1. CuAu-ordered Ga2SbAs in P-4m2: PET-MAD-S 1.6 (machine-learned potential) cell volume per atom 25.8 A^3/atom
2. PdSe (palladium monoselenide) in P6₃/mmc: PET-OMAD-S (machine-learned potential) cell volume per atom 17.8 A^3/atom [lab value: PdSe (P42/mbc): volume 19.50 Å³/atom (153 K, diffraction)]
3. KRbWCl6 in F-43m: PET-MAD-S 1.6 (machine-learned potential) cell volume per atom 26.4 A^3/atom
4. Ag₂CoCu₄Ni in Pm: PBEsol cell volume per atom 12.6 A^3/atom
5. hexagonal close-packed elemental rhodium: PET-OMat-S (machine-learned potential) cell volume per atom 14.1 A^3/atom [lab value: Rh (Fm-3m): volume 13.75 Å³/atom (diffraction)]
6. ordered Al₁.₅Ga₀.₅NP in Pm: PBEsol cell volume per atom 14.9 A^3/atom
7. Ge3Si5 in Amm2: r2SCAN cell volume per atom 21.0 A^3/atom
8. MoO₈TeZr in P3m1: PBE+D3(BJ) cell volume per atom 16.8 A^3/atom
9. RbAu (rubidium auride) in Pm3̄m: vdW-DF-C09 cell volume per atom 31.3 A^3/atom [lab value: volume 34.64 Å³/atom (diffraction)]
10. GaS₈V₄ in F4̄3m: PBEsol cell volume per atom 16.9 A^3/atom [lab value: volume 17.34 Å³/atom (diffraction)]
11. CeNi₂B₂C (cerium nickel borocarbide) in I4/mmm: PET-OMat-S (machine-learned potential) cell volume per atom 11.2 A^3/atom
12. GaAs (gallium monoarsenide): GFN1-xTB (tight binding) cell volume per atom 24.1 A^3/atom [lab value: volume 22.59 Å³/atom (diffraction)]
13. Pt (platinum): PBEsol cell volume per atom 15.0 A^3/atom [lab value: volume 15.09 Å³/atom (diffraction)]
14. Al₂NbSb₂Sc in F222: PBEsol cell volume per atom 19.3 A^3/atom
15. CHfN₂Zr₂ in I4mm: SevenNet-l3i5 (machine-learned potential) cell volume per atom 12.4 A^3/atom
16. HfO₂ (hafnium(IV) oxide) in Pca2₁: SevenNet-0 (machine-learned potential) cell volume per atom 11.2 A^3/atom [lab value: HfO2 (P21/c): volume 11.53 Å³/atom (diffraction)]
17. ordered Ta₀.₅Nb₂.₅N₅ in Cm: MACE-MPA-0 (machine-learned potential) cell volume per atom 13.2 A^3/atom
18. O₆RuSr₂Ti in P4/mmm: PBE cell volume per atom 12.3 A^3/atom
19. rock-salt lead monoselenide in Fm3̄m: GFN1-xTB (tight binding) cell volume per atom 26.0 A^3/atom [lab value: volume 28.67 Å³/atom (298 K, diffraction)]
20. Ge2BiSbTe5 in Cm: PET-OMat-S (machine-learned potential) cell volume per atom 33.3 A^3/atom
21. ordered Si₀.₅Ge₂.₅N₄ in Pm: PET-OMat-S (machine-learned potential) cell volume per atom 12.3 A^3/atom
22. CoRu₂Sn in Fm3̄m: SevenNet-l3i5 (machine-learned potential) cell volume per atom 14.7 A^3/atom
23. L10 FeNi: PBEsol cell volume per atom 10.8 A^3/atom [lab value: volume 11.49 Å³/atom (diffraction)]
24. ordered AlAs₀.₇₅P₀.₂₅ in P4̄3m: PET-MAD-S 1.6+D3(BJ) (machine-learned potential) cell volume per atom 22.0 A^3/atom
25. ZnSnO3 in C2/m: PET-MAD-S 1.6 (machine-learned potential) cell volume per atom 12.2 A^3/atom
26. LiGaO₂ (lithium metagallate) in P4/mmm: MACE-MPA-0 (machine-learned potential) cell volume per atom 8.7 A^3/atom [lab value: LiGaO2 (Pna21): volume 10.75 Å³/atom (diffraction)]
27. orthorhombic GeS in Pnma: LDA cell volume per atom 19.0 A^3/atom [lab value: volume 20.48 Å³/atom (diffraction)]
28. AlGaInSb₃ in Imm2: PET-OMat-S+D3(BJ) (machine-learned potential) cell volume per atom 30.9 A^3/atom
29. WZ aluminium arsenide: r2SCAN cell volume per atom 22.9 A^3/atom [lab value: AlAs (F-43m): volume 22.67 Å³/atom (diffraction)]
30. Ba₂BrF₂I in P4mm: SevenNet-l3i5 (machine-learned potential) cell volume per atom 28.9 A^3/atom
31. Mg2SeS in P4/mmm: PBE cell volume per atom 19.4 A^3/atom
32. half-Heusler LiZnAs in F-43m: r2SCAN cell volume per atom 17.2 A^3/atom